Simulation summary

| crystal | space group | observed | functional | atomic volume [Å3/atom] |
|---|---|---|---|---|
| BaAl(BO3)F2 (BABF) | P63/m, hexagonal | volume = 12.12 Å³/atom (diffraction) | r2SCAN | 12 |
| Ho3ScO6 | R-3, rhombohedral | - | r²SCAN+rVV10 | 14 |